BaYAgTe3 (Cmcm) / DFT (r2SCAN) / average volume per atom 32.8 Å³ per atom; vs measured: volume 31.42 Å³/atom (diffraction)
monoclinic LiGa2BrCl6 (No. 9) / r²SCAN+rVV10 / shear modulus 2.7 GPa / Young's modulus E 7 GPa
orthorhombic CsBiOF2 (No. 62) / DFT (r2SCAN) / magnetic moment per atom 0.00 μB per atom
orthorhombic Ca2PdAu (No. 38) / DFT (r2SCAN) / density ρ 6.56 g/cm3 / E_coh per atom 3.71 eV atom⁻¹ / D(EF) 0.38 per eV per atom
triclinic CoCrGe2O6(OH)2 (No. 1) / DFT (r2SCAN) / largest local moment 2.33 μ_B / magnetisation μ0M 0.00 T / lowest energy among non-FM spin configurations, referenced to FM -1 meV per magnetic atom
monoclinic MgTa3H5 (No. 8), compare: mixture / DFT-PBEsol / GGA-PBEsol atomic volume 9.31 Å³ per atom / E_f (PBEsol) -0.238 eV atom⁻¹
cubic Mg3MnO4 (No. 221) / DFT (r2SCAN) / formation energy -2.67 eV atom⁻¹
orthorhombic Na2GeO3 (No. 36) / hybrid DFT (HSE06) / theoretical minimum direct band gap 5.16 eV
rhombohedral Rb3Ac2Ta3O12 (No. 146) / DFT (r2SCAN) / formation energy -3.02 eV atom⁻¹
orthorhombic LaBiS3 (No. 62) / HSE06+D3 / average volume per atom 24.1 Å³ per atom
monoclinic Mn3Pd2F10 (No. 14) / r²SCAN+U fit to orders, Monte Carlo / Néel point from a spin-model fit to magnetic orders 169 K
trigonal La2O2(CN2) (No. 164) / DFT (r2SCAN) / density ρ 4.99 g/cm3 / formation energy ΔEcp relative to the most competing phases -67 meV/atom / E_coh per atom 6.72 eV atom⁻¹
tetragonal CoTaO4 (No. 109) / r²SCAN+U / density ρ 7.70 g/cm3
hexagonal Zr3FeSb5 (No. 189) / DFT (r2SCAN) / density ρ 7.65 g/cm3 / formation energy ΔEcp relative to the most competing phases 286 meV/atom / E_coh per atom 4.15 eV atom⁻¹ / D(EF) 0.42 per eV per atom
tetragonal U2N2Te (No. 139) / DFT-PBE / largest local moment 1.52 μ_B / magnetisation μ0M 0.49 T / Fermi-level spin polarization magnitude 100 % / lowest energy among non-FM spin configurations, referenced to FM 41 meV per magnetic atom
tetragonal SrYbSb (No. 139) / DFT (r2SCAN) / average volume per atom 33.5 Å³ per atom
hexagonal RhTe (No. 194) / DFT (r2SCAN) / density ρ 9.58 g/cm3 / E_coh per atom 4.20 eV atom⁻¹ / D(EF) 0.58 per eV per atom
orthorhombic Y3Cu4Ge4 (No. 71) / DFT (r2SCAN) / magnetic moment per atom 0.00 μB per atom
orthorhombic FeTiF7 (No. 74) / r²SCAN+U / magnetic moment per atom 0.00 μB per atom
Co3Mn3W2O12 (P1) / r²SCAN+U / formation energy -1.89 eV atom⁻¹
monoclinic Be2H(NH2)Br2 (No. 5) / an optimally tuned hybrid (PBE-based, with a spin-orbit correction) / theoretical smallest vertical gap minus fundamental gap at the optimally tuned hybrid level 0.27 eV
trigonal ZrTiCl (No. 164) / vdW-DF-cx / average volume per atom 20.2 Å³ per atom
tetragonal CdGa2SiAs4 (No. 121) / hybrid DFT (HSE06) / theoretical minimum direct band gap 1.26 eV
tetragonal Tl2HgHfTe4 (No. 121) / hybrid DFT (HSE06) / theoretical band-gap energy 1.49 eV